Calculated properties

Na5UO5 (C2/m) by r2SCAN+U => net magnetic moment 0.00 μB/atom
TiFeCoSi (F-43m) by r2SCAN => net magnetic moment 0.00 μB/atom; vs lab value: saturation moment per atom 0.3108 μB (magnetometry)